formula  space group  case  functional  remark  effective mass of electrons [m_0]  measured
Zr3TiO8  Amm2  at 12 GPa  DFT-LDA  -  1.13  -
InAl3PAs3  Pm  -  DFT-LDA  -  0.28  -
rhombohedral ordered CdSn0.5Ge0.5O3  R3, rhombohedral  -  GGA-PBEsol  -  0.13  -
orthorhombic Pb2AlNbO6  Pmm2, orthorhombic  -  r2SCAN meta-GGA  doubtful  0.97  -
WMoSe4  -  sheet, -2% biaxial strain in its plane  PW91  -  0.66  -
tetragonal Ruddlesden-Popper Sr3Hf2O7  I4/mmm  -  GGA-PBE  -  0.52  -
orthorhombic Li3Ag2F5  Immm, orthorhombic  -1.6% (001) biaxial strain  PBEsol+D3(BJ)  -  0.88  -
InGaN2  Cm  +0.8% uniaxial strain along [100]  GLLB-SC  -  0.09  -
orthorhombic ordered Hf0.75Zr0.25O2  Cmmm, orthorhombic  at 15 GPa  optB88-vdW  -  0.93  -
thortveitite-type Cd2As2O7  C2/m, monoclinic  -  r2SCAN meta-GGA  -  0.29  -
orthorhombic K2S  Pnma, orthorhombic  lattice parameters set to Rb2S values  GGA-PBEsol  -  0.32  -
Sr2MgWO6  I4/m  at 20 GPa  GGA-PBE  doubtful  1.13  -
SnSiO4  Cmmm  +4.5% shear strain between [001] and [010]  DFT-LDA  -  0.30  -
trigonal ScYAlN3  P3m1, trigonal  -  r2SCAN meta-GGA  -  0.33  -
monoclinic Sc2InAl3N6  C2/m, monoclinic  -  LAK  doubtful  0.35  -
cubic PbTiO3  Pm-3m, cubic  -  TASK  doubtful  0.78  -
WZ AlAs  -  -  GLLB-SC  doubtful  0.32  AlAs (F-43m): electron mass 0.71 m_e (low temperature)
HfSiO4  C2  at 4 GPa  GGA-PBEsol  -  1.33  -
Ba2ZrTiO6  P4/mmm  -  optB88-vdW  doubtful  0.71  -
trigonal Ge3N4  P31c, trigonal  -  GGA-PBEsol  -  0.25  -
In2Ga3N5  R3m  -  DFT-LDA  doubtful: the gap is so narrow that the bands may be inverted  0.06  -
Sc4InN5  C2/m  -1.5% uniaxial strain along [010]  r2SCAN meta-GGA  -  0.40  -
alpha-Sr3P2O8  -  +1.6% (0001) biaxial strain, out-of-plane dimension fixed  DFT-LDA  -  0.45  -
NaCl-type RbI  -  -  DFT-LDA  -  0.30  electron mass 0.72 m_e (polaron mass, low temperature, cyclotron resonance)
InGaP2  P3m1  -2.25% biaxial strain in the (10-10) plane  GGA-PBE  -  0.09  InGaP2 (alloy, F-43m): electron mass 0.092 m_e (film, optically detected cyclotron resonance)
chalcopyrite BeSiN2  I-42d, tetragonal  +0.8% strain applied along the [001] axis  GGA-PBE  doubtful  0.38  -
orthorhombic ordered Sr0.5Ca0.5TiO3  Cmcm, orthorhombic  -1% (001) biaxial strain  GGA-PBE  doubtful  0.67  -
monoclinic Sr2ScNbO6  C2/c, monoclinic  -  vdW-DF-cx  doubtful  0.73  -
HfGeSi2O8  Pm  +1.5% biaxial strain in the (010) plane  GGA-PBEsol  -  0.56  -
orthorhombic ordered Sn0.75Ge0.25O2  Immm, orthorhombic  +0.5% (100) biaxial strain  GGA-PBEsol  -  0.18  -
berlinite AlPO4  P3121, trigonal  -  DFT-LDA  -  0.52  -
β-Si3N4  P63/m  at 5 GPa  GGA-PBEsol  -  0.49  Si3N4 (amorphous): electron mass 0.5 m_e (film, approximate value)